First-principles data

PET-OMat-S (machine-learned potential) run on Sc2InTe [P6_3/mmc, #194] (remark: without LO-TO splitting) finished: highest zone-center phonon frequency = 223 cm⁻¹
PET-OMAD-S (machine-learned potential) run on InGeP [R3m, #160] (remark: without LO-TO splitting) finished: highest zone-center phonon frequency = 300 cm⁻¹
PET-OMat-S (machine-learned potential) run on Rh2FeSe6 [C2/m] (remark: without LO-TO splitting) finished: highest zone-center phonon frequency = 271 cm⁻¹
EAM (force field) run on Fe3PtPd4 [Pmmm, #47] (remark: without LO-TO splitting) finished: highest zone-center phonon frequency = 246 cm⁻¹
EAM (force field) run on Pt3Ni5 [I-4m2] (remark: without LO-TO splitting) finished: highest zone-center phonon frequency = 267 cm⁻¹
HSE run on BaCuPb2 [Cmcm, #63] (remark: without LO-TO splitting) finished: highest zone-center phonon frequency = 146 cm⁻¹
SevenNet-l3i5 (machine-learned potential) run on CaYZn2Ga2 [P-3m1, #164] (remark: without LO-TO splitting) finished: highest zone-center phonon frequency = 195 cm⁻¹
MACE-MPA-0 (machine-learned potential) run on IrPd3Ni [Cm, #8] (remark: without LO-TO splitting) finished: highest zone-center phonon frequency = 195 cm⁻¹
rVV10 run on C14H10Cl4FeO2S7 [P-1, #2], at a pressure of 4 GPa (remark: doubtful: the cell isn't fully relaxed; without LO-TO splitting) finished: highest zone-center phonon frequency = 3151 cm⁻¹
GGA-PBEsol run on Ti10Zn8GaGe [I4/mmm, #139] (remark: without LO-TO splitting) finished: highest zone-center phonon frequency = 312 cm⁻¹
GGA-PBEsol run on Mo4Mn5CrCo2 [C2/m, #12] (remark: without LO-TO splitting) finished: highest zone-center phonon frequency = 349 cm⁻¹
GGA-PBEsol run on NaMgAsO4 [I-4, #82] (remark: without LO-TO splitting) finished: highest zone-center phonon frequency = 827 cm⁻¹
PET-OMat-S (machine-learned potential) run on GdCu2Ge2 [I4/mmm] (remark: without LO-TO splitting) finished: highest zone-center phonon frequency = 251 cm⁻¹
PET-OMat-S (machine-learned potential) run on HfFePd6 [P4/mmm, #123] (remark: not the ground state; without LO-TO splitting) finished: highest zone-center phonon frequency = 203 cm⁻¹
r²SCAN run on CuHg2GaS4 [I-42m] (remark: without LO-TO splitting) finished: highest zone-center phonon frequency = 320 cm⁻¹
GGA-PBEsol run on Ni3Co2 [Cmmm, #65] (remark: without LO-TO splitting) finished: highest zone-center phonon frequency = 341 cm⁻¹
PET-OMat-S (machine-learned potential) run on RhIn2 [Fm-3m, #225] (remark: without LO-TO splitting) finished: highest zone-center phonon frequency = 154 cm⁻¹
PET-OMAD-S (machine-learned potential) run on ordered Zr1.5Ti0.5CSn [P3m1, #156] (remark: without LO-TO splitting) finished: highest zone-center phonon frequency = 593 cm⁻¹
SevenNet-l3i5 (machine-learned potential) run on CuAgGeS3 [Cm, #8] (remark: without LO-TO splitting) finished: highest zone-center phonon frequency = 367 cm⁻¹
HSE run on Lu2TaN3O [Immm, #71] (remark: without LO-TO splitting) finished: highest zone-center phonon frequency = 807 cm⁻¹
PET-MAD-S 1.6 (machine-learned potential) run on HfTiNbPb [P4mm] (remark: without LO-TO splitting) finished: highest zone-center phonon frequency = 230 cm⁻¹
r²SCAN run on Pb2MgSi2O7 [P-421m] (remark: without LO-TO splitting) finished: highest zone-center phonon frequency = 1055 cm⁻¹
SevenNet-0 (machine-learned potential) run on magnesium gallium oxide [Pnma, #62] (remark: without LO-TO splitting) finished: highest zone-center phonon frequency = 696 cm⁻¹ [measured: MgGa2O4 (alloy, Fd-3m): highest zone-centre phonon 744 cm⁻¹ (Raman)]
r2SCAN+D3(BJ) run on C2H4O2SSe [Pc, #7] (remark: without LO-TO splitting) finished: highest zone-center phonon frequency = 3194 cm⁻¹
rev-vdW-DF2 run on β-indium(II) selenide, at a pressure of 2 GPa (remark: without LO-TO splitting) finished: highest zone-center phonon frequency = 229 cm⁻¹ [measured: InSe (P63/mmc) at ambient pressure: highest zone-centre phonon 227 cm⁻¹ (micro-Raman at room temperature)]
MACE-MPA-0 (machine-learned potential) run on MnPt5Zn4 [P4/mmm] (remark: without LO-TO splitting) finished: highest zone-center phonon frequency = 233 cm⁻¹
MACE-MPA-0 (machine-learned potential) run on CaZnAsH [R-3m, #166] (remark: without LO-TO splitting) finished: highest zone-center phonon frequency = 1283 cm⁻¹
GGA-PBEsol run on RbYO2 [R-3m, #166] (remark: without LO-TO splitting) finished: highest zone-center phonon frequency = 467 cm⁻¹
MACE-MPA-0 (machine-learned potential) run on Mn3Hg3S4Te2 [P3m1] (remark: without LO-TO splitting) finished: highest zone-center phonon frequency = 256 cm⁻¹
DFT-LDA run on Au5NiBi [P4/mmm, #123] (remark: without LO-TO splitting) finished: highest zone-center phonon frequency = 186 cm⁻¹
GGA-PBEsol run on MnIr3Al2 [P4/mmm, #123] (remark: not the ground state; without LO-TO splitting) finished: highest zone-center phonon frequency = 416 cm⁻¹
vdW-DF-cx run on TeAsBr [P2_1/m, #11] (remark: without LO-TO splitting) finished: highest zone-center phonon frequency = 228 cm⁻¹